Computed values

DFT (PBEsol) gives a (11$\bar{2}$0)-oriented surface of elemental ruthenium (Ru) (space group R$\bar{3}$m, No. 166) (5.4-Å-thick slab) a density of states N(E) averaged over approximately E$_{F}$ ± 0.2 eV of 1.217 states/eV per atom.

r2SCAN+D3(BJ) gives Va$_\text{Ag}^{0}$ (site 1 of 2) in Au$_{4}$Ag$_{3}$Al (space group P4/mmm, No. 123) (32-atom supercell, elemental reference states) (remark: doubtful: it includes the strain energy of another functional's geometry) a ΔE$_{f}$ of 1.14 eV.

r2SCAN+rVV10 predicts that chromium phosphorus tetrasulfide (CrPS$_{4}$) (space group C2/m, No. 12) has an atomic volume of 20.2 Å³ per atom. In the lab, CrPS4 (C2) shows a volume of 20.16 Å³/atom (diffraction).

DFT (PBEsol) gives PbSnSe$_{2}$ (space group Cmmm, No. 65) a formation energy of -0.49 eV per atom.